| compound | space group | case | measured | functional | remark | computed band gap [eV] |
|---|---|---|---|---|---|---|
| ZnYbSbF | #129 | - | - | PBEsol | 4f levels left out | 0.30 |
| TiIr3Ga2 | P4/mmm | at 5 GPa | - | r2SCAN+SOC | - | 0.00 |
| ZnPd4Co | #123 | external pressure of 6 GPa | - | v2-sregTM | - | 0.00 |
| Ta2VFe3 | R-3m | +4.5% biaxial strain in the (0001) plane, other dimensions held | - | PBEsol+DMFT | - | 0.00 |
| LuPd3 | Pm-3m | - | band gap = 0 eV (a metal, no gap) | r2SCAN | - | 0.00 |
| Ir2Ru4Nb3Hf3 | #123 | - | - | LDA | - | 0.00 |
| CrTiZr2S8 | #164 | cell parameters taken from Zr2TiTaS8 | - | r2SCAN+rVV10 | - | 0.00 |
| Mg2SnCdSe4 | C2/m | -0.75% biaxial strain in the (010) plane | - | GW (G₀W₀@PBEsol) | - | 0.74 |